an eta-carbide Mo$_{3}$Co$_{3}$C(100) slab was studied in r²SCAN, where its surface energy σ equals 3.10 J/m^2. tetragonal ordered Mg$_{0.25}$Zn$_{0.75}$O (space group I4/mmm) was studied in r²SCAN, where its atomic volume equals 9.6 A^3/atom. ZrTiCo (space group Imma) was studied in r²SCAN, where its volumetric mass density equals 6.80 g/cm³, its decomposition energy (negative if stable) equals 62 meV atom⁻¹, its cohesion energy equals 5.24 eV atom⁻¹ and its N(E$_{F}$) equals 0.71 per eV per atom. In the lab, SrSiO3 (C2/c) shows a volume of 14.92 Å³/atom (293 K, diffraction). α-SrSiO$_{3}$ was studied in r²SCAN, where its atomic volume equals 14.9 A^3/atom. In experiments on MgMnGe (P4/nmm), the volume is 17.14 Å³/atom (diffraction). hexagonal MgMnGe (space group P-62m) was studied in r²SCAN, where its atomic volume equals 17.3 A^3/atom. Within r²SCAN, trigonal ordered Ga$_{0.5}$Al$_{0.5}$N (space group P3m1) is found to have a net magnetization of 0.00 μB per atom. orthorhombic SrCaGe (space group Pnma) was studied in G0W0@r2SCAN, where its calculated difference between the direct and fundamental G0W0 band gaps without excitonic effects equals 0.02 eV. orthorhombic Ba$_{2}$CuS$_{3}$ (space group Cmc2$_{1}$) was studied in r²SCAN, where its formation energy per atom equals -1.62 eV atom⁻¹.